crystal  space group  system  functional  volume per atom [Å³ per atom]  measured
tetragonal AlCu  P4/mmm  biaxial ε∥ = +1.5%, (001) plane  vdW-DF-cx  13.5  unstrained AlCu (C2/m): volume 14.03 Å³/atom (diffraction)